Calculated properties

As measured, YTaO4 (P2/c) has an optical gap of 5.1 eV (at an unstated temperature, from absorption and luminescence, on a powder). When M'-type yttrium tantalate (under biaxial strain of +2% in the (100) plane, other dimensions fixed) is calculated with HSE06, the calculated band gap is 5.73 eV. We ran HSE06 on YNiCdSi2 (I-4m2) and found that its calculated band gap is 0.00 eV. When NaLiIn2O4 (I-4, #82) is calculated with M05, the calculated band gap is 4.11 eV. We ran LDA on C2HgN2Te2 (P21/c) and found that its calculated band gap is 1.56 eV. When SrMn2As2 (P-3m1, #164) is calculated with HISS (remark: not the ground state; doubtful: it relaxed to a cell whose proportions differ from the given one's by over 8%), the calculated band gap is 0.56 eV. We ran HSE06 on magnesium sulfide (MgS) (P42/mnm, #136) (biaxially strained by -2% in the (110) plane) and found that its calculated band gap is 4.53 eV. When Ga2NP (P3m1, #156) is calculated with BEEF-vdW, the calculated band gap is 0.00 eV. When YWN3 (Pmc21, #26) is calculated with HSE06, the calculated band gap is 2.54 eV.